Crystal; Symmetry; System; Theory; Remark; Volume per atom [Å³ per atom]; measured
rhombohedral Sn₂Ge₅Si; R3m, rhombohedral; -; PET-OMat-S (machine-learned potential); -; 27; -
cubic SiIn; F4̄3m, cubic; -; LDA; -; 26; -
orthorhombic Tl₂CoF₅; Cmcm, orthorhombic; -; PBE+U; -; 20; -
cubic BiI; Fm3̄m, cubic; -; LDA; -; 35; BiI (C2/m): volume = 39.78 Å³/atom (diffraction)
cubic perovskite CsCdF₃; -; under biaxial strain of +2% in the (001) plane; PET-OMat-S (machine-learned potential); -; 19; -
trigonal Cd₂BeS₂Se; P3m1, trigonal; -; PBE; -; 23; -
L10 PtMn; -; -; MACE-MPA-0 (machine-learned potential); doubtful: it relaxed to a cell whose proportions differ from the given one's by over 8%; 15; volume = 14.66 Å³/atom (diffraction)
LiAg3; Pm-3m; -; r2SCAN+D3(BJ)-ATM; -; 16; -
cubic NiO; Fm3̄m, cubic; -; PBE+U; not the ground state; 10; volume = 9.08 Å³/atom (diffraction)
LiRhIn2; Fm-3m; -; PET-MAD-S 1.6 (machine-learned potential); -; 17; -
trigonal CoAuCu₂Sn₄; P3m1, trigonal; uniaxial strain ∥ [112̄0]: -1%; PBE; -; 20; -
PbTi2SnO6; P4/mmm; at 1.5 GPa; MACE-MPA-0 (machine-learned potential); -; 12; -
matlockite-type BaFBr; P4/nmm; -; PW91; -; 26; volume = 25.20 Å³/atom (diffraction)
tetragonal ScTaPd₆; P4/mmm, tetragonal; uniaxial strain ∥ [110]: -1.5%; PET-OMat-S (machine-learned potential); -; 16; -
TlO4Cl; F-43m; +1.5% biaxial strain in the (110) plane; PBE; -; 20; unstrained TlO4Cl (F-43m): volume = 18.36 Å³/atom (diffraction)
tetragonal LaPt₂B₂C; I4/mmm, tetragonal; -; PBE; -; 14; -